Computed values

## zinc blende GaN(110) surface (space group No. 216), 8.0 Å thick layer
PBE results
theoretical energy band gap: 1.40 eV
measured: bulk GaN (zincblende, F-43m): band gap 3.24 eV (300 K, direct)

## β-Ga2O3(100) surface (space group No. 12), 6.0 Å thick layer
PBEsol+D3 results
E_vac − E_CBM: 4.87 eV
measured: electron affinity 4 eV (single crystal, (100) face, photoemission spectroscopy)

## monoclinic ordered Mg0.75Zn0.25Se0.5S0.5 (space group No. 8)
HSE06@PBE results
theoretical energy band gap: 3.35 eV

## Fe2Co4Ni (space group C2/m), (100) surface, 14.9 Å film
MEAM (force field) results
E_surf: 2.27 J m⁻²

## cubic GaMo6Sb (space group No. 200), point defect V_{Sb}⁰, pure-element reservoirs, 32-atom supercell
PBEsol results
remark: doubtful: it includes the strain energy of another functional's geometry
E_form: 1.61 eV

## orthorhombic ordered Hf0.8Zr0.2C (space group No. 71)
LAK results
DOS near EF (about ±0.4 eV): 0.119 states/eV per atom

## Si4GeSn3 (space group Cm), As substituting for Ge, 1 in 4
LDA results
remark: doubtful: it includes the strain energy of another functional's geometry
energy of substitution: 0.44 eV

## RhNiAs (space group P4/nmm), (100) surface, 5.3 Å film
PET-MAD-S 1.6 (machine-learned potential) results
E_surf: 1.62 J m⁻²